Calculated properties

| Compound | Space group | System | Theory | Remark | Result | experimental value |
|---|---|---|---|---|---|---|
| LaFeO₃ | Pm-3m, #221 | - | PET-OMat-S (machine-learned potential) | - | V/N 12.4 Å3/atom | LaFeO3 (Pnma): volume = 12.10 Å³/atom (50 K, diffraction) |
| NaCl-type CuH | - | - | GGA-PBEsol | doubtful: the k-mesh, or the interpolation on it, may be too coarse | Voigt–Reuss–Hill shear modulus 41.75 GPa; Young's modulus (Voigt–Reuss–Hill average) 114.9 GPa; C11 188.1 GPa; C12 137.2 GPa; C44 58.21 GPa | - |
| Ti7Ni | Im-3m | - | r2SCAN meta-GGA | - | V/N 16.0 Å3/atom | - |
| InSbSe₃ | P3m1, #156 | - | N12-SX | - | computed Eg (direct) 0.962 eV | InSbSe3 (Pnma): band gap = 0.92 eV (optical measurement) |
| ordered CsCaAs₀.₂₅P₀.₂₅Sb₀.₅ | Ama2, #40 | - | GGA-PBEsol | - | energy relative to the ordered I4mm structure -3.076 meV per atom | - |
| Pb2BiNbO6 | C2/m | - | HSE06 hybrid DFT | - | computed bandgap 2.73 eV | - |
| La2Pt8P | Amm2 | +2.4% uniaxial strain along [100] | PET-OMAD-S (machine-learned potential) | - | total energy per atom referenced to zero strain 5.526 meV per atom; uniaxial tensile stress (negative in compression) 4.056 GPa | - |
| Ag₂FeSnS₄ | Fmm2, #42 | (001) biaxial strain, ε = +2% | SevenNet-0 (machine-learned potential) | - | total energy per atom referenced to zero strain 2.489 meV per atom; average in-plane stress (σxx + σyy)/2 (tensile > 0) 0.856 GPa | - |
| VMo2PtTe8 | P2/m | - | r²SCAN+rVV10 | - | ΔEf -0.22 eV per atom | - |
| CuBC₄N₄ | P-43m, #215 | (110) biaxial strain, ε = +1% | TM | - | total energy per atom referenced to zero strain 0.357 meV per atom; average in-plane stress (σxx + σyy)/2 (tensile > 0) 0.239 GPa | - |
| BiCuHf₂N₄ | Cmcm, #63 | - | GGA-PBEsol | doubtful | ΔEf -0.73 eV per atom | - |
| MgVF₆ | I4/mmm, #139 | - | GGA-PBEsol | - | N(E) within ~0.4 eV of EF 0.506 states/eV per atom; spin polarisation near the Fermi level 99.79 %; max. atomic spin moment ms 0.963 μB | - |